Measurements on Te (P3121) find a volume of 33.99 Å³/atom (diffraction). We ran r²SCAN+rVV10 on t-Te and found that its V/N is 34 Å³ per atom.

When Si$_9$C (No. 44) is calculated with SevenNet-l3i5 (machine-learned potential), the V/N is 18 Å³ per atom.

When Mg4CdO5 (Immm) (at 4 GPa) is calculated with PBEsol, the V/N is 10 Å³ per atom.

As measured, unstrained LaFeO3 (Pnma) has a volume of 12.10 Å³/atom (50 K, diffraction). We ran CHGNet 0.3.0 (machine-learned potential) on rhombohedral LaFeO3 (R-3c) (-1.5% biaxial strain in the (0001) plane) and found that its V/N is 12 Å³ per atom.

In experiments on unstrained K2S3 (Cmc21), the volume is 27.08 Å³/atom (diffraction). When K2S3 (Cmc21) (+3% biaxial strain in the (001) plane) is calculated with WC, the V/N is 27 Å³ per atom.

We ran PBE on CsMo$_2$O$_6$ (No. 227) and found that its V/N is 16 Å³ per atom.

When Cs$_3$CoF$_6$ (No. 225) is calculated with WC (remark: not the ground state), the V/N is 20 Å³ per atom.

We ran PET-OMat-S (machine-learned potential) on Li$_2$GeTeO$_6$ (No. 146) ((0001) in-plane biaxial strain of +1%) and found that its V/N is 10 Å³ per atom.

We ran PBEsol on TaTiCN (R3m) and found that its V/N is 10 Å³ per atom.

We ran PBE on SnGeHf2O8 (Cmm2) (at 4 GPa) and found that its V/N is 12 Å³ per atom.

We ran SevenNet-l3i5 (machine-learned potential) on Bi$_3$Sb$_5$ (No. 160) and found that its V/N is 34 Å³ per atom.

When MoIrO$_6$ (No. 123) (P = 10 GPa) is calculated with PET-OMat-S (machine-learned potential), the V/N is 13 Å³ per atom.

When ScAlN$_2$ (No. 123) ((001) in-plane biaxial strain of -1%) is calculated with WC, the V/N is 10 Å³ per atom.

Experiment gives CuInO2 (R-3m) at ambient pressure a volume of 13.60 Å³/atom (diffraction). When CuInO$_2$ (No. 33) (P = 8 GPa) is calculated with PBE, the V/N is 13 Å³ per atom.

We ran revTPSS on B2 IrAl (P = 2 GPa) and found that its V/N is 13 Å³ per atom.

When Al$_3$As$_2$Sb (No. 156) is calculated with r2SCAN, the V/N is 25 Å³ per atom.

Experimentally, BaSiN2 (Cmce) has a volume of 15.09 Å³/atom (150 K, diffraction). When BaSiN$_2$ (No. 156) is calculated with MACE-MPA-0+D3(BJ) (machine-learned potential), the V/N is 17 Å³ per atom.

We ran PET-OMat-S (machine-learned potential) on Sr$_2$TiSnO$_6$ (No. 225) (+2% axial strain in the [110] direction) and found that its V/N is 13 Å³ per atom.

We ran PBE on CuZr (No. 8) and found that its V/N is 18 Å³ per atom.

When Zr$_2$CSn MAX phase ((0001) in-plane biaxial strain of +0.75%) is calculated with PBEsol, the V/N is 18 Å³ per atom.

When PbSi4Ge5 (Cm) is calculated with PBEsol, the V/N is 23 Å³ per atom.

We ran PBEsol on RuNiAl$_2$ (No. 123) (+2.4% axial strain in the [001] direction) and found that its V/N is 13 Å³ per atom.

We ran r2SCAN on Mg$_3$CdZn$_4$O$_8$ (No. 6) ((001) in-plane biaxial strain of -1.2%) and found that its V/N is 12 Å³ per atom.

As measured, unstrained ZrCl3 (C2/m) has a volume of 40.84 Å³/atom (diffraction). We ran LDA on ZrCl$_3$ (No. 193) ((10-10) in-plane biaxial strain of -3.6%) and found that its V/N is 23 Å³ per atom.